Simulation summary

ordered Mo0.75W0.25S2 [Imm2, No. 44], [100] axis strained uniaxially by +0.5% / DFT-LDA / calculated band gap 0.67 eV
CaCd2P2 [P-3m1, No. 164], +1% equibiaxial strain in (0001) / HSE06@PBE / calculated band gap 1.60 eV [experimental value: unstrained CaCd2P2 (P-3m1): band gap 1.58 eV (powder, photoluminescence)]
TiSiC2 [P6_3mc, No. 186], cell parameters taken from HfSiC2 / DFT (PBEsol) / calculated band gap 1.15 eV
Zn3S2Se [I-4m2, No. 119], -1% equibiaxial strain in (001) / HSE06@PBE / calculated band gap 2.85 eV